Compound; Space group; System; Functional; Result; observed
BaF2; P4_2/mnm; -; HSE; "theoretical smallest direct gap 7.96 eV; volumetric mass density 4.05 g cm⁻³"; "BaF2 (Fm-3m): smallest direct gap 11.0 eV (far-UV reflectance); BaF2 (fluorite, Fm-3m): density 4.89 g/cm³ (single crystal)"
LuTiTaB6; P6mm; nonmagnetic calculation; r²SCAN; "shear modulus 239 GPa; Young's modulus (Y) 543 GPa"; -
Tc2FeB2; P4/mbm; -; r²SCAN; formation energy -0.34 eV/atom; -
WC-type VN; -; -; r²SCAN; formation energy -1.35 eV/atom; VN (B1, Fm-3m): formation enthalpy -217.3 kJ/mol
Cs2VO2(AsO4); P2_1/m; -; r²SCAN; theoretical band gap E_g 3.67 eV; -
LuRhPtSi; Cmcm; -; r²SCAN; "volumetric mass density 11.91 g cm⁻³; cohesive energy E_c 6.28 eV/atom; D(E_F) 0.286 per eV per atom"; -
Cs2TaVBr6; P-3m1; -; r2SCAN+U+rVV10; "largest atomic magnetic moment 2.42 Bohr magnetons; saturation magnetisation μ_0M_s 0.00 T"; -
MgTi2N2Cl4; C2/m; -; G0W0@r2SCAN; theoretical difference between the direct and fundamental G0W0 band gaps without excitonic effects 0.07 eV; -